Simulation summary

Compound & Space group & Case & Method & Remark & Mean atomic volume [Å³/atom] & observed \\
\hline
WSi & P213 & - & r²SCAN & - & 14.4 & - \\
ordered Sn$_{0.2}$Ge$_{0.8}$Se$_{0.6}$Te$_{0.4}$ & I4mm & +1% biaxial strain in the (110) plane & GGA-PBEsol & - & 25.3 & - \\
NiCuAl & Imma & at 4.5 GPa & r²SCAN & - & 12.0 & - \\
ordered Hf$_{0.5}$Zr$_{0.5}$Mo$_{2}$O$_{8}$ & C2 & at 5 GPa & SevenNet-0 (machine-learned potential) & - & 12.9 & - \\
PtCoO$_{2}$ & R-3m & - & SevenNet-0 (machine-learned potential) & - & 10.6 & - \\
CsLiCdSe$_{2}$ & C2 & - & PET-MAD-S 1.6 (machine-learned potential) & - & 28.8 & - \\
YbCu2 & Fd-3m & - & r²SCAN-L & - & 16.3 & YbCu2 (Imma): volume = 18.22 Å³/atom (diffraction) \\
TiAg$_{8}$ & I4/mmm & - & DFT-LDA & - & 16.1 & - \\
InGa$_{2}$NAsP & Pm & Pm order with 56% unlike pairs & MACE-MPA-0 (machine-learned potential) & - & 20.0 & - \\
Y$_{5}$SbBi$_{4}$ & I4/m & - & r²SCAN & - & 31.2 & - \\
GeSe$_{2}$ & I-42d & at 8 GPa & GGA-PBEsol & - & 21.4 & - \\
CoB & P-6m2 & - & PET-OMat-S (machine-learned potential) & - & 8.3 & CoB (Pnma): volume = 7.86 Å³/atom (diffraction) \\
IrCu$_{4}$Ag & P3m1 & +3% uniaxial strain along [11-20] & GGA-PBEsol & - & 13.0 & - \\
ordered BaCaZnAs$_{0.5}$P$_{0.5}$Bi & Cm & at 6 GPa & r²SCAN & - & 26.4 & - \\
ordered K$_{0.5}$Rb$_{2.5}$AgBr$_{2}$ & C2/m & - & GGA-PBEsol & - & 40.9 & - \\
Sr2Cd3ZnGa4 & P-4m2 & - & r²SCAN & - & 22.9 & - \\
Zr$_{3}$InN$_{2}$ & P6$_{3}$/mmc & at 16 GPa & r²SCAN & - & 14.4 & - \\
Nb$_{2}$ZnAl$_{3}$ & R-3m & - & MACE-MPA-0 (machine-learned potential) & - & 15.8 & - \\
ScCo$_{2}$C & P6$_{2}$22 & - & r²SCAN & - & 11.3 & - \\
MgCu2SiSe4 & Pmn21 & - & GGA-PBEsol & - & 21.7 & volume = 21.98 Å³/atom (293 K, diffraction) \\
Eu$_{2}$Zn$_{7}$Al & P-4m2 & +1% uniaxial strain along [110] & HSE & - & 20.5 & - \\
Cu4PbSiS4Se2 & Cm & -3.6% biaxial strain in the (001) plane & GGA-PBEsol & - & 19.0 & - \\
UCo$_{4}$Sn & F-43m & +1.5% uniaxial strain along [111] & PET-OMat-S (machine-learned potential) & - & 14.1 & - \\
Rb$_{2}$Sn$_{2}$SbBi & P3m1 & - & r²SCAN & - & 40.2 & - \\
ordered WS$_{1.5}$Se$_{0.5}$ & P3m1 & - & vdW-DF2 & - & 21.0 & - \\
Ca$_{2}$Lu$_{3}$ScO$_{8}$ & Cm & - & MACE-MPA-0 (machine-learned potential) & - & 13.1 & - \\
Mg$_{2}$Cu$_{2}$Si$_{3}$ & C2/m & - & PET-OMat-S (machine-learned potential) & - & 15.5 & - \\
Ta4C3P & R-3m & - & PET-MAD-S 1.6 (machine-learned potential) & - & 12.3 & - \\
CsMnBr3 & P63/mmc & -1% biaxial strain in the (0001) plane & PBEsol+U & not the ground state & 31.7 & unstrained CsMnBr3 (P63/mmc): volume = 32.76 Å³/atom (diffraction) \\
ZnTeSe$_{2}$ & C2/m & - & rev-vdW-DF2 & - & 24.0 & - \\
Mn$_{2}$Ga$_{3}$ & P-3m1 & spins alternating (11-20) planes & GGA-PBEsol & - & 14.6 & - \\
GeTiO$_{3}$ & P4mm & at 4 GPa & r²SCAN & - & 11.9 & - \\